DFT results

According to r2SCAN, Zn5Se4S (I-4m2) has a volume of 22.1 Å³/atom.
At the HSE06+D3 level, rhombohedral VSe$_{7}$F$_{48}$ (R-3, No. 148) shows a volume of 14.7 Å³/atom.
At the r²SCAN0 level, cubic Ca$_{26}$MnO$_{27}$ (Fm-3m, No. 225) shows a volume of 13.5 Å³/atom.
At the r2SCAN level, hexagonal Ho$_{2}$In (P6$_{3}$/mmc, No. 194) shows a volume of 27.4 Å³/atom. In experiments on it, the volume is 27.20 Å³/atom (diffraction).
At the r²SCAN+rVV10 level, tetragonal AgZnGaS$_{3}$ (I-42d, No. 122) shows a volume of 20.6 Å³/atom.
According to r2SCAN, tetragonal FeCo$_{6}$ (I4/mmm, No. 139) has a volume of 11.1 Å³/atom.
At the PBEsol level, monoclinic Mo$_{3}$Al$_{2}$Si$_{4}$ (C2, No. 5) shows a volume of 13.8 Å³/atom.
At the r2SCAN level, chalcopyrite ZnSiAs$_{2}$ shows a volume of 21.4 Å³/atom.